Calculated properties

CuPdAg4 [C2/m] by PET-MAD-S 1.6 (machine-learned potential) (remark: without LO-TO splitting) → maximum zone-center phonon frequency (no LO-TO splitting) 193 cm-1
MoTa2W3 [P-3m1] by EAM (force field) (remark: without LO-TO splitting) → maximum zone-center phonon frequency (no LO-TO splitting) 226 cm-1
Ti2Pt2Ni2InAl [P-4m2], -1% [001] uniaxial strain by r2SCAN (remark: without LO-TO splitting) → maximum zone-center phonon frequency (no LO-TO splitting) 323 cm-1
double perovskite Ba2LuNbO6 by r2SCAN (remark: without LO-TO splitting) → maximum zone-center phonon frequency (no LO-TO splitting) 806 cm-1
ScGa3Al2N6 [P-4m2] by PET-OMAD-S (machine-learned potential) (remark: without LO-TO splitting) → maximum zone-center phonon frequency (no LO-TO splitting) 763 cm-1
3R-CuAlO2, (10-10) in-plane biaxial strain of +0.5% by PBEsol (remark: without LO-TO splitting) → maximum zone-center phonon frequency (no LO-TO splitting) 745 cm-1 [measured: unstrained CuAlO2 (rhombohedral delafossite, R-3m): highest zone-centre phonon = 767.2 cm⁻¹ (Raman spectroscopy)]
HgGePAs [I212121] by PET-OMAD-S (machine-learned potential) (remark: without LO-TO splitting) → maximum zone-center phonon frequency (no LO-TO splitting) 343 cm-1
TaRu3Al2 [P4/mmm] by HISS (remark: without LO-TO splitting) → maximum zone-center phonon frequency (no LO-TO splitting) 404 cm-1
HfFeNiSi2 [I-4m2], -2.4% [001] uniaxial strain by r2SCAN (remark: without LO-TO splitting) → maximum zone-center phonon frequency (no LO-TO splitting) 552 cm-1
SrPdF6 [R-3m] by r2SCAN (remark: without LO-TO splitting) → maximum zone-center phonon frequency (no LO-TO splitting) 593 cm-1
Ca3MgCu2 [P4/mmm], +1% biaxial strain parallel to (100), zero out-of-plane strain by HSE06 (remark: without LO-TO splitting) → maximum zone-center phonon frequency (no LO-TO splitting) 189 cm-1
TiCoZn [Cmcm] by MACE-MPA-0 (machine-learned potential) (remark: without LO-TO splitting) → maximum zone-center phonon frequency (no LO-TO splitting) 289 cm-1
chalcopyrite AgTlSe2 [I-42d] by PET-MAD-S 1.6 (machine-learned potential) (remark: without LO-TO splitting) → maximum zone-center phonon frequency (no LO-TO splitting) 176 cm-1
HfScAu8Zn2 [P-1], at 3 GPa by r2SCAN (remark: without LO-TO splitting) → maximum zone-center phonon frequency (no LO-TO splitting) 240 cm-1
Mg4MnSe2Te3 [Imm2] by PBEsol (remark: not the ground state; without LO-TO splitting) → maximum zone-center phonon frequency (no LO-TO splitting) 297 cm-1
tetragonal BaWO4, sheared by +2.4% between the [110] and [001] axes by r2SCAN (remark: without LO-TO splitting) → maximum zone-center phonon frequency (no LO-TO splitting) 938 cm-1 [measured: unstrained BaWO4 (scheelite, I41/a): highest zone-centre phonon = 926 cm⁻¹ (single crystal, 300 K, Raman scattering)]
Zr2Ir3Cd2 [R-3m], +1.2% [1-100] uniaxial strain by PET-OMat-S (machine-learned potential) (remark: without LO-TO splitting) → maximum zone-center phonon frequency (no LO-TO splitting) 192 cm-1
Al2PbBr6 [R3] by HSE06+D3 (remark: without LO-TO splitting) → maximum zone-center phonon frequency (no LO-TO splitting) 481 cm-1
Hf5Al [Cmmm] by HISS (remark: without LO-TO splitting) → maximum zone-center phonon frequency (no LO-TO splitting) 238 cm-1
Hf3TiC4 [Pmmm] by r2SCAN (remark: without LO-TO splitting) → maximum zone-center phonon frequency (no LO-TO splitting) 717 cm-1
NiPtAs2 [P-3m1] by HSE06 (remark: without LO-TO splitting) → maximum zone-center phonon frequency (no LO-TO splitting) 250 cm-1
ZrInZn2 [I-4m2] by MACE-MPA-0 (machine-learned potential) (remark: without LO-TO splitting) → maximum zone-center phonon frequency (no LO-TO splitting) 170 cm-1
Pb5HgTe6 [C2/m] by GFN1-xTB (tight binding) (remark: without LO-TO splitting) → maximum zone-center phonon frequency (no LO-TO splitting) 157 cm-1
BaGa2PbO6 [R-3] by PBEsol (remark: without LO-TO splitting) → maximum zone-center phonon frequency (no LO-TO splitting) 543 cm-1